Calculated properties

Ca3CTe (#221), uniaxial ε_[001] = -2.25%, ε⊥ = 0
functional: PBE0
calculated band gap Eg: 0.00 eV

WOS (#65), uniaxially strained by +2% along [100]
functional: DFT (PBEsol)
calculated band gap Eg: 0.00 eV

lithium zinc nitride (LiZnN) (#216)
functional: hybrid DFT (HSE06)
calculated band gap Eg: 2.17 eV
measured: band gap = 1.98 eV (photoacoustic spectroscopy)

In6PAs2Sb3 (#8), biaxial ε∥ = +0.5%, (100) plane
functional: r2SCAN+rVV10
calculated band gap Eg: 0.00 eV